DFT results

Ta2NbAg6 (R-3m) | PBEsol | bulk modulus B0 167 GPa
SrPd4In (F-43m) | HSE06 | bulk modulus B0 100 GPa
YZrBi (P4/nmm) | MACE-MPA-0 (machine-learned potential) | bulk modulus B0 84 GPa
TaPd9Sb2 (P4/mmm) | PET-OMat-S (machine-learned potential) | bulk modulus B0 149 GPa
YLuAu6 (Pmm2) | PET-OMat-S (machine-learned potential) | bulk modulus B0 106 GPa
Mg2Hf3ZrIn2 (Fmmm) | PBEsol | bulk modulus B0 92 GPa
In12C2PN3 (P1) | PET-MAD-S 1.6 (machine-learned potential) | bulk modulus B0 77 GPa
Hf4Ti2Al3C3 (C2/c) | PET-OMAD-S (machine-learned potential) | bulk modulus B0 127 GPa
VPd3 (Pm-3m) | r²SCAN (remark: not the ground state) | bulk modulus B0 166 GPa; vs expt.: VPd3 (I4/mmm): bulk modulus = 180.3 GPa (ultrasonic sound velocities at 10 MHz)
Sc3Zn4Al2 (C2/m) | PBEsol | bulk modulus B0 87 GPa
Cd3ZnS3Te (Cm) | Stillinger-Weber (force field) | bulk modulus B0 63 GPa
LiGaPb2O6 (P-31m) | PBEsol | bulk modulus B0 136 GPa
HfZrCTe (P-3m1) | MACE-MPA-0 (machine-learned potential) | bulk modulus B0 157 GPa
Na2MgSnSe4 (I-4) | r²SCAN | bulk modulus B0 24 GPa
In3Cu2Co2Sb3 (P3m1) | PBEsol | bulk modulus B0 92 GPa
Co10NiCu (P3m1) | PBEsol | bulk modulus B0 234 GPa
BaPdO3 (P6_3mc) | r²SCAN | bulk modulus B0 70 GPa
Ca2CdI6 (P-31m) | MACE-MPA-0+D3(BJ) (machine-learned potential) | bulk modulus B0 13 GPa
ZnSiSbAs (I212121) | HSE06 | bulk modulus B0 64 GPa
Li4Ga4S4Te3Se (P1) | PET-OMat-S (machine-learned potential) | bulk modulus B0 34 GPa
Mg3Ir2PdIn3 (P-62m) | PET-OMat-S (machine-learned potential) | bulk modulus B0 96 GPa
Zr10Ga6N (P-31m) | PBEsol | bulk modulus B0 123 GPa
La3Ir2PtSn3 (P-62m) | PBEsol | bulk modulus B0 114 GPa
Cr3W3Os2S8 (P1) | r²SCAN | bulk modulus B0 146 GPa